First-principles data

PBEsol gives HfNb₆C₂N₅ in No. 44 (at 8 GPa) a volume of 10.6 Å³/atom.
rev-vdW-DF2 gives InAlS₂ in No. 46 a mean electron effective mass of 0.34 m_e.
HSE06 predicts that SbBSe in No. 166 (+3% equibiaxial strain in (0001)) has a theoretical band gap of 0.00 eV.
LDA gives MgCd3Zn2S6 in P3m1 (-1% biaxial strain in the (11-20) plane) a mean electron effective mass of 0.16 m_e.
TASK gives MgPb₃S₃Se in No. 160 an onset of strong absorption (10 per μm) of 3.062 eV, a reflectance at 589 nm of 29.06 %, a refractive index at 589 nm of 3.339, an extinction coefficient at 589 nm of 0.029, a refractive index at 193 nm of 1.196 and an extinction coefficient at 193 nm of 1.849.
PBEsol gives Sr₂MgSO₆ in No. 225 a theoretical band gap of 2.23 eV.
optB88-vdW gives rhombohedral BN a volume of 9.0 Å³/atom. As measured, BN (F-43m) has a volume of 5.91 Å³/atom (diffraction).
LDA predicts that C₂H₄FNS in No. 2 (at 2 GPa) (remark: doubtful: this method may have relaxed the cell to another structure than the given one) has a volume of 8.9 Å³/atom.
LMBJ gives PbGe2Cl6 in C2/m (-3% uniaxial strain along [100]) a mean electron effective mass of 0.68 m_e.
HSE06 predicts that Ti₃Si₂GeN₈ in No. 8 (at 10 GPa) has a mean electron effective mass of 0.93 m_e.
HSE06 gives CdCrRh2 in P4/mmm (remark: doubtful: a missing or small moment may come from starting with too little spin, or none) a bulk modulus of 200 GPa.
r2SCAN gives Sc3Pd2Ag in P4/mmm a formation energy of -0.72 eV/atom.
BLYP gives Sr3TaN3 in Cmcm a mean electron effective mass of 0.78 m_e.
r2SCAN predicts that BaAu₂HfSe₄ in No. 23 has a transverse speed of sound in a polycrystal of 1.109 km/s and an elastic Debye temperature of 120.7 K.
PET-OMat-S (machine-learned potential) predicts that YNi₂Ge in No. 194 has a volume of 16.3 Å³/atom.
r2SCAN gives In₇P₅As₂ in No. 119 (+3% equibiaxial strain in (100)) a theoretical band gap of 0.25 eV.
MACE-MPA-0 (machine-learned potential) gives CsCl-type CoFe a formation energy of -0.06 eV/atom.
PBEsol gives HfNbMn₃Ge₄ in No. 42 a density of 9.306 g/cm³, a mean distance to the nearest neighbour of 2.503 Å, a lattice constant a of 5.013 Å, a lattice constant b of 8.687 Å, a lattice constant c of 11.91 Å and a mean distance from the Nb site to its 15 nearest neighbours of 2.938 Å.
r2SCAN predicts that NaZnBiSb in No. 139 has a formation energy of -0.19 eV/atom.
optB88-vdW predicts that LiAlO₂ in No. 194 (at 4 GPa) has a theoretical smallest direct gap of 4.302 eV.
vdW-DF-C09 gives RbAuF₆ in No. 148 a volume of 15.3 Å³/atom.
HSE06+BSE predicts that KO in No. 64 (uniaxial strain ∥ [100]: -0.75%) has a binding energy of the lowest direct exciton of 2.596 eV and an energy of the lowest bright exciton of 3.177 eV.
rVV10 gives Nb₂Re₂STe₇ in No. 156 a density of states within about 0.4 eV of the Fermi level of 0.767 states/eV per atom and a largest spin moment on one atom of 0.299 μB.
PBEsol predicts that Pt₂NiAgAl₆ in No. 156 has a density of states within about 0.2 eV of the Fermi level of 0.198 states/eV per atom.
PBEsol gives Fe2AgGa3 in P4/mmm (spins alternating (110) planes) a net magnetic moment of 0.00 μB/atom.
HSE06 gives Hf₆RuRh in No. 139 an elastic constant C33 of 180.2 GPa, an elastic constant C44 of 79.67 GPa, a Poisson's ratio (Hill average) of 0.282, a longitudinal speed of sound in a polycrystal of 4.123 km/s, a transverse speed of sound in a polycrystal of 2.272 km/s and an elastic Debye temperature of 279.1 K.
r2SCAN+rVV10 gives MgZnSiO4 in Cm a theoretical band gap of 3.18 eV.
PBEsol gives Zr3AlO in Cmcm (+1.5% biaxial strain in the (001) plane, other dimensions held) a density of states within about 0.2 eV of the Fermi level of 0.577 states/eV per atom, an energy relative to the unstrained cell of 7.690 meV/atom and a mean in-plane stress, positive in tension of 4.719 GPa.
r2SCAN gives Zr2Si in P4/nmm a formation energy of -0.71 eV/atom. As measured, Zr2Si (I4/mcm) has a formation enthalpy of -210 kJ/mol (298 K).
LDA gives Hf₂VTiO₈ in No. 21 a net magnetic moment of 0.08 μB/atom.
PBEsol gives Ba₂LuBiO₆ in No. 12 (remark: doubtful) a hole mass (harmonic mean over directions) of 1.090 m_e.
PBEsol gives V₂MoO₈ in No. 35 (+1.5% [100] uniaxial strain, lateral dimensions fixed) a mean electron effective mass of 0.91 m_e.